DFT results

lanthanum copper oxyselenide (LaCuOSe) (space group #129), (001)-plane biaxial strain: -0.8% by PBEsol -> lowest optical phonon at the zone centre (negative if imaginary) 61.79 cm⁻¹, mean electronic relative permittivity 8.354, long-wavelength refractive index (mean over directions) 2.890
ZrSSe (space group #156), under uniaxial strain of -2.4% in the [11-20] direction by PBE+D3(BJ) -> lowest optical phonon at the zone centre (negative if imaginary) 111.0 cm⁻¹
Th2SbN2 (space group #139), -3% biaxial strain in (001), no Poisson relaxation by r2SCAN -> lowest optical phonon at the zone centre (negative if imaginary) 78.41 cm⁻¹
zinc-blende ZnS (space group F-43m), +1.5% biaxial strain in the (110) plane by PBEsol -> lowest optical phonon at the zone centre (negative if imaginary) 266.7 cm⁻¹, mean electronic relative permittivity 6.082, long-wavelength refractive index (mean over directions) 2.466 [experimental value: unstrained ZnS (F-43m): refractive index 2.37 (at 589 nm); unstrained ZnS (zincblende, F-43m): electronic permittivity 5.07]
RhLaSi3 (space group #107) by PBEsol -> lowest optical phonon at the zone centre (negative if imaginary) 129.8 cm⁻¹
wurtzite InN (space group P63mc), -0.5% uniaxial strain along [0001] by PBEsol -> lowest optical phonon at the zone centre (negative if imaginary) 83.94 cm⁻¹
Zr2SnHfO6Te2 (space group #42) by SevenNet-0 (machine-learned potential) -> lowest optical phonon at the zone centre (negative if imaginary) 13.55 cm⁻¹
rock-salt ZrN (space group Fm-3m), -0.75% uniaxial strain along [001] by PBEsol -> lowest optical phonon at the zone centre (negative if imaginary) 497.1 cm⁻¹
h-BN (space group P63/mmc), -2.4% uniaxial strain along [11-20] by rev-vdW-DF2 -> lowest optical phonon at the zone centre (negative if imaginary) 27.38 cm⁻¹
tetragonal BaTiO3 (space group P4mm), -1.5% biaxial strain in the (001) plane by PET-OMAD-S (machine-learned potential) -> lowest optical phonon at the zone centre (negative if imaginary) 121.0 cm⁻¹
bismuth iodide (BiI3), freestanding sheet by PBEsol -> lowest optical phonon at the zone centre (negative if imaginary) 27.11 cm⁻¹
InScN2 (space group #166), under uniaxial strain of -1.5% in the [0001] direction by MACE-MPA-0 (machine-learned potential) -> lowest optical phonon at the zone centre (negative if imaginary) 99.76 cm⁻¹
molybdenum diselenide (MoSe2), freestanding sheet, in-plane strain: -1.5%, biaxial by PBEsol -> lowest optical phonon at the zone centre (negative if imaginary) 168.9 cm⁻¹
AgSrOF (space group #129) by PET-OMat-S (machine-learned potential) -> lowest optical phonon at the zone centre (negative if imaginary) -142.9 cm⁻¹
AlSc3N4 (space group #65), (001)-plane biaxial strain: -0.8% by PET-OMAD-S (machine-learned potential) -> lowest optical phonon at the zone centre (negative if imaginary) 191.4 cm⁻¹
Ba2PCl (space group R-3m), +3% uniaxial strain along [1-100] by PBE -> lowest optical phonon at the zone centre (negative if imaginary) 67.27 cm⁻¹
Cd2GeSiO6 (space group #146) by r2SCAN -> lowest optical phonon at the zone centre (negative if imaginary) 117.8 cm⁻¹, mean electronic relative permittivity 3.990, long-wavelength refractive index (mean over directions) 1.998, birefringence (extraordinary less ordinary index) 0.048
TiGeC2 (space group #186) by PET-OMat-S (machine-learned potential) -> lowest optical phonon at the zone centre (negative if imaginary) 80.24 cm⁻¹
zinc-blende cadmium selenide, under uniaxial strain of +3% in the [001] direction by r2SCAN -> lowest optical phonon at the zone centre (negative if imaginary) 160.5 cm⁻¹
VZnNd2O6 (space group #123) by MACE-MPA-0 (machine-learned potential) -> lowest optical phonon at the zone centre (negative if imaginary) -122.0 cm⁻¹
inverse perovskite InSc3N, (001)-plane biaxial strain: -1.5% by PET-MAD-S 1.6 (machine-learned potential) -> lowest optical phonon at the zone centre (negative if imaginary) 154.2 cm⁻¹
copper indium diselenide (CuInSe2) (space group #115), (001)-plane biaxial strain: -2% by r2SCAN -> lowest optical phonon at the zone centre (negative if imaginary) 48.60 cm⁻¹
ScIn3N4 (space group #156) by SevenNet-0 (machine-learned potential) -> lowest optical phonon at the zone centre (negative if imaginary) 61.51 cm⁻¹
In2Au3 (space group #12) by PBEsol -> lowest optical phonon at the zone centre (negative if imaginary) 63.60 cm⁻¹